crystal & symmetry & system & method & result & lab value \\
\hline
MnCu4S5 & I-4, tetragonal & biaxial ε_∥ = +2%, (001) plane & DFT (PBEsol) & strain normal to the (001) plane -2.821 % & - \\
Fe4Ni5 & I4/mmm, tetragonal & - & MEAM (force field) & volume 11.4 Å³ per atom & - \\
Co4FeVS8 & R3m, rhombohedral & - & HSE06 hybrid DFT & theoretical band gap 0.00 eV & - \\
K2TaAlO6 & P4/mmm, tetragonal & P4/mmm chemical order, 33% hetero-pairs & DFT (PBEsol) & volume 12.0 Å³ per atom & - \\
V2Rh & I4/mmm & - & r2SCAN meta-GGA & volume 13.4 Å³ per atom & - \\
LiMgLa2Ru2Si4 & C222 & +1.5% biaxial strain in the (001) plane & r2SCAN meta-GGA & theoretical band gap 0.00 eV & - \\
DyCu2Pb & Fm-3m, cubic & - & PBEsol+SOC & density of states within about 0.2 eV of the Fermi level 1.821 states/eV per atom; largest spin moment on one atom 4.490 μB; largest orbital moment on one atom, in size 3.108 μB & - \\
triclinic rubrene (C42H28) & - & - & PBEsol+D3(BJ) & theoretical band gap 1.32 eV & band gap = 3.4 eV (upper end of the quoted range of measured gaps) \\
In3Ga4AlAs8 & Pm, monoclinic & - & evGW0@r²SCAN & onset of strong absorption (10 per μm) 2.591 eV; reflectance at 589 nm 31.58 %; refractive index at 589 nm 3.554; extinction coefficient at 589 nm 0.198; refractive index at 193 nm 1.736; extinction coefficient at 193 nm 2.908 & - \\
H4MnBi3NS6 & R3, rhombohedral & - & r2SCAN meta-GGA & net moment 0.33 μB per atom & - \\
InLuGe2O7 & C2/m, monoclinic & - & DFT (PBEsol) & theoretical smallest direct gap 2.822 eV & - \\
CrPt2 & Immm, orthorhombic & at the lattice parameters of NbPt2 & SOGGA & net moment 0.62 μB per atom & - \\
ICl3 & P-1, triclinic & at 1.5 GPa & r²SCAN+D3(BJ) & mean electron mass 0.52 electron masses & - \\
Ba4ZnCuF12 & C2/m, monoclinic & - & SevenNet-l3i5 (machine-learned potential) & volume 16.0 Å³ per atom & - \\
corundum-type In2O3 & R-3c & -1.5% uniaxial strain along [1-100] & DFT (PBEsol) & energy relative to the unstrained cell 1.739 meV/atom; uniaxial stress, positive in tension -2.777 GPa & - \\
Ti2MnRh2CuGa2 & P-4m2, tetragonal & - & HSE06 hybrid DFT & lowest optical phonon at the zone centre (negative if imaginary) 125.8 cm⁻¹ & - \\
MnS2 & P42/mnm, tetragonal & - & HSE06 hybrid DFT & theoretical band gap 0.00 eV & MnS2 (Pa-3): band gap = 2.0 eV (approximate value quoted from Zhou et al.) \\
ordered Al0.625Ga0.375N & C222, orthorhombic & - & HSE06+BSE & reflectance at 589 nm 16.79 %; refractive index at 589 nm 2.388 & - \\
Mg6InAl & P4/mmm & - & PET-OMAD-S (machine-learned potential) & bulk modulus 40 GPa & - \\
Nb2Re2S5Te3 & P3m1 & -1% biaxial strain in the (0001) plane & HSE06+D3(BJ) & density of states within about 0.4 eV of the Fermi level 0.524 states/eV per atom & - \\
ScTa3O9 & Pnma, orthorhombic & - & MACE-MPA-0+D3(BJ) (machine-learned potential) & volume 11.3 Å³ per atom & - \\
SiO2 & Ama2, orthorhombic & at 4 GPa & MACE-MPA-0 (machine-learned potential) & volume 13.9 Å³ per atom & SiO2 (P3221) at ambient pressure: volume = 12.56 Å³/atom (diffraction) \\
C7F9N & Fdd2, orthorhombic & - & HSE06+D3(BJ) & theoretical smallest direct gap 5.802 eV & - \\
TiCo4Pt & F-43m, cubic & biaxial ε_∥ = -0.5%, (111) plane & DFT (PBEsol) & volume 11.8 Å³ per atom & - \\